DFT results

Co1 Te1 Y3 (P21/m, #11)
functional: HSE12s
mean atomic volume: 26 Å³ per atom

Hg1 Sb2 (P-3m1, #164)
functional: WC
mean atomic volume: 27 Å³ per atom

ordered Sn2.5Si1.5Pb (Imm2, #44), under biaxial strain of +1% in the (001) plane
functional: MACE-MPA-0 (machine-learned potential)
remark: doubtful: it relaxed to a cell whose proportions differ from the given one's by over 8%
mean atomic volume: 32 Å³ per atom

ordered In0.75Ga0.25As (I4/mmm, #139), at 1.5 GPa
functional: PET-OMat-S (machine-learned potential)
mean atomic volume: 22 Å³ per atom

PdAgCuO4 (Imma)
functional: r²SCAN
mean atomic volume: 12 Å³ per atom

Al2 As4 Bi3 Ga5 (R3m, #160)
functional: GGA-PBEsol
mean atomic volume: 26 Å³ per atom

Cs2 F1 N2 (C2/m, #12)
functional: PET-MAD-S 1.6 (machine-learned potential)
mean atomic volume: 26 Å³ per atom

Cd1 Se1 Te4 Zn4 (Imm2, #44)
functional: SG4
mean atomic volume: 28 Å³ per atom

LiK2F6 (P-62m)
functional: r²SCAN
mean atomic volume: 14 Å³ per atom

Ta5Mo3 (P4/mmm)
functional: GGA-PBEsol
remark: doubtful: it relaxed to a cell whose proportions differ from the given one's by over 8%
mean atomic volume: 17 Å³ per atom

Co4 Ga2 La1 Y2 (C2/m, #12)
functional: r²SCAN
mean atomic volume: 19 Å³ per atom

CuAu-ordered GaP0.5As0.5, under biaxial strain of -1% in the (001) plane
functional: GFN1-xTB (tight binding)
mean atomic volume: 23 Å³ per atom

Cu1 In1 Sn6 (R-3, #148), uniaxial [1-100] strain of -3.6%
functional: r²SCAN
remark: doubtful
mean atomic volume: 26 Å³ per atom

Hg2 S1 Se2 Te2 Zn3 (P1, #1), Cm ordered phase, 54% dissimilar pairs
functional: GGA-PBEsol
mean atomic volume: 26 Å³ per atom

S (C2/c, #15), under biaxial strain of +1.5% in the (100) plane
functional: r2SCAN+D3(BJ)
mean atomic volume: 26 Å³ per atom
experimental value: unstrained S (Fddd): volume 26.15 Å³/atom (293 K, diffraction)

Fe1 Hf3 Ni2 (P4/mmm, #123)
functional: PET-OMat-S (machine-learned potential)
mean atomic volume: 16 Å³ per atom